{"compound": "monoclinic MnPS3", "space_group": "C2/m", "system": "+0.75% uniaxial strain along [010]", "method": "PBE0", "calculated smallest direct gap [eV]": 3.737, "experiment": "unstrained MnPS3 (monoclinic, C2/m): optical gap = 3.0 eV"}
{"compound": "rhombohedral AgAsSe2", "space_group": "R-3m", "system": "at 0.5 GPa", "method": "DFT-PBE", "remark": "doubtful: the gap is so narrow that the bands may be crossed or inverted", "calculated smallest direct gap [eV]": 0.796, "experiment": "AgAsSe2 (rocksalt (B1), Fm-3m) at ambient pressure: band gap = 0.9 eV"}
{"compound": "InAl2P3", "space_group": "P3m1", "system": "-3.6% biaxial strain in the (0001) plane, other dimensions held", "method": "GW (G0W0@PBE)", "calculated smallest direct gap [eV]": 2.855}
{"compound": "PbBr2", "space_group": "P42/mnm", "method": "HSE06@PBE", "calculated smallest direct gap [eV]": 3.378, "experiment": "PbBr2 (Pnma): band gap = 4.1 eV (8 K, two-photon excitation spectroscopy)"}
{"compound": "monoclinic Cl4Ti", "space_group": "P2/c", "system": "on the lattice of ZrCl4", "method": "PBE+D3(BJ)", "calculated smallest direct gap [eV]": 2.467}
{"compound": "monoclinic AsBr8Ta", "space_group": "P2/m", "system": "on the lattice of SbTaBr8", "method": "r2SCAN+D3(BJ)-ATM", "calculated smallest direct gap [eV]": 0.793}
{"compound": "4H-CSi", "system": "+2.25% biaxial strain in the (0001) plane, other dimensions held", "method": "GW (G0W0@PBEsol)", "calculated smallest direct gap [eV]": 4.290, "experiment": "unstrained CSi (cubic, F-43m): smallest direct gap = 6.0 eV (300 K)"}
{"compound": "CdI2-type Se2Sn", "system": "+1% uniaxial strain along [11-20]", "method": "GW (G0W0@PBE)", "calculated smallest direct gap [eV]": 1.220, "experiment": "unstrained Se2Sn (CdI2 type, P-3m1): smallest direct gap = 1.97 eV (single crystal, 77 K, allowed direct transitions, optical absorption edge)"}
{"compound": "wurtzite BP", "method": "DFT (LDA)", "calculated smallest direct gap [eV]": 2.728, "experiment": "BP (F-43m): smallest direct gap = 4.25 eV (film, photo- and electroreflectance)"}
{"compound": "tetragonal Br2CuLi", "space_group": "P-4m2", "system": "+1.5% biaxial strain in the (001) plane, other dimensions held", "method": "DFT (LDA)", "calculated smallest direct gap [eV]": 1.625}
{"compound": "trigonal C2Ge2HfSi3", "space_group": "P3m1", "method": "GFN1-xTB (tight binding)", "remark": "doubtful: the gap is so narrow that the bands may be crossed or inverted", "calculated smallest direct gap [eV]": 0.280}
{"compound": "tetragonal Pb2SSe", "space_group": "P4/mmm", "method": "hybrid DFT (HSE06)", "calculated smallest direct gap [eV]": 0.808, "experiment": "PbS0.5Se0.5 (alloy, Fm-3m): band gap = 0.33 eV (300 K)"}